{"formula": "GaScN2", "sg": "P3m1", "case": "on the lattice of GaAlN2", "xc": "DFT-PBE", "remark": "without LO-TO splitting", "maximum zone-center phonon frequency (no LO-TO splitting) [cm^-1]": 738}
{"formula": "cubic SbF₃ (Swarts reagent)", "sg": "No. 221", "xc": "DFT-PBE", "remark": "without LO-TO splitting", "maximum zone-center phonon frequency (no LO-TO splitting) [cm^-1]": 131}
{"formula": "cubic Be₂Ta", "sg": "No. 227", "xc": "DFT-r2SCAN", "remark": "without LO-TO splitting", "maximum zone-center phonon frequency (no LO-TO splitting) [cm^-1]": 657}
{"formula": "cubic AgCu₂Al", "sg": "No. 216", "xc": "MACE-MPA-0 (machine-learned potential)", "remark": "without LO-TO splitting", "maximum zone-center phonon frequency (no LO-TO splitting) [cm^-1]": 247}
{"formula": "TaSi", "sg": "Fm-3m", "xc": "optB88-vdW", "remark": "without LO-TO splitting", "maximum zone-center phonon frequency (no LO-TO splitting) [cm^-1]": 348}
{"formula": "Bi2FeAlO6", "sg": "Fm-3m", "xc": "PET-OMat-S (machine-learned potential)", "remark": "without LO-TO splitting", "maximum zone-center phonon frequency (no LO-TO splitting) [cm^-1]": 768}
{"formula": "Nb2Cd3Bi4", "sg": "P-43m", "xc": "MACE-MPA-0 (machine-learned potential)", "remark": "without LO-TO splitting", "maximum zone-center phonon frequency (no LO-TO splitting) [cm^-1]": 137}
{"formula": "MgSiO3", "sg": "R32", "observed": "MgSiO3 (R-3): highest zone-centre phonon 802 cm⁻¹ (powder, 293 K, Raman spectroscopy)", "xc": "MACE-MPA-0+D3(BJ) (machine-learned potential)", "remark": "without LO-TO splitting", "maximum zone-center phonon frequency (no LO-TO splitting) [cm^-1]": 827}
{"formula": "tetragonal tungsten silicide", "case": "under uniaxial strain of -2.4% in the [110] direction", "observed": "WSi2 (I4/mmm): highest zone-centre phonon 450 cm⁻¹ (film, Raman scattering)", "xc": "DFT-PBEsol", "remark": "without LO-TO splitting", "maximum zone-center phonon frequency (no LO-TO splitting) [cm^-1]": 447}
{"formula": "GaAlP2", "sg": "R3m", "xc": "GFN1-xTB (tight binding)", "remark": "without LO-TO splitting", "maximum zone-center phonon frequency (no LO-TO splitting) [cm^-1]": 396}
{"formula": "rock-salt AgCl", "sg": "Fm-3m", "case": "on the lattice of NaCl", "observed": "unstrained AgCl (Fm-3m): highest zone-centre phonon 119 cm⁻¹ (25 K, far-infrared reflection)", "xc": "DFT-PBE", "remark": "without LO-TO splitting", "maximum zone-center phonon frequency (no LO-TO splitting) [cm^-1]": 69}
{"formula": "zinc-blende beryllium selenide", "observed": "BeSe (F-43m): highest zone-centre phonon 501 cm⁻¹ (film, Raman scattering)", "xc": "PBE+D3(BJ)", "remark": "without LO-TO splitting", "maximum zone-center phonon frequency (no LO-TO splitting) [cm^-1]": 519}
{"formula": "rock-salt indium mononitride", "sg": "No. 225", "case": "pressure: 3 GPa", "observed": "InN (F-43m): highest zone-centre phonon 457 cm⁻¹ (film, Raman scattering)", "xc": "PBE+rVV10L", "remark": "without LO-TO splitting", "maximum zone-center phonon frequency (no LO-TO splitting) [cm^-1]": 283}
{"formula": "cubic indium monophosphide", "sg": "No. 216", "observed": "highest zone-centre phonon 308.2 cm⁻¹ (zincblende, 4.2 K, quoted from earlier work)", "xc": "DFT-PBEsol", "remark": "without LO-TO splitting", "maximum zone-center phonon frequency (no LO-TO splitting) [cm^-1]": 296}
{"formula": "rhombohedral double perovskite Ba₂BiTaO₆", "case": "biaxially strained by -0.8% in the (0001) plane", "xc": "SevenNet-0+D3(BJ) (machine-learned potential)", "remark": "without LO-TO splitting", "maximum zone-center phonon frequency (no LO-TO splitting) [cm^-1]": 769}
{"formula": "BN (boron nitride)", "case": "sheet", "xc": "MACE-MPA-0 (machine-learned potential)", "remark": "without LO-TO splitting", "maximum zone-center phonon frequency (no LO-TO splitting) [cm^-1]": 747}